Simulation summary

When an ultrathin sheet of 2H-tantalum disulfide in P63/mmc (1 layer) is calculated with DFT (PBE), the work function Φ is 5.95 eV. Experiment gives TaS2 (P63/mmc) a work function of 5.6 eV.